Computed values

GaAlAsSb (No. 160) | PET-OMAD-S+D3(BJ) (machine-learned potential) (remark: without LO-TO splitting) | highest-frequency Γ mode without LO–TO splitting: 336 1/cm
TaPF (Cmmm) | PW91 (remark: without LO-TO splitting) | highest-frequency Γ mode without LO–TO splitting: 457 1/cm
CuAu-type In0.5Ga0.5P | PBE (remark: without LO-TO splitting) | highest-frequency Γ mode without LO–TO splitting: 326 1/cm; vs lab value: In0.5Ga0.5P (alloy, F-43m): highest zone-centre phonon = 372 cm⁻¹ (infrared transmission)
wurtzite GaAs (P63mc) | LDA (remark: without LO-TO splitting) | highest-frequency Γ mode without LO–TO splitting: 270 1/cm; vs lab value: GaAs (P63mc): highest zone-centre phonon = 267 cm⁻¹ (nanostructure, Raman scattering at room temperature)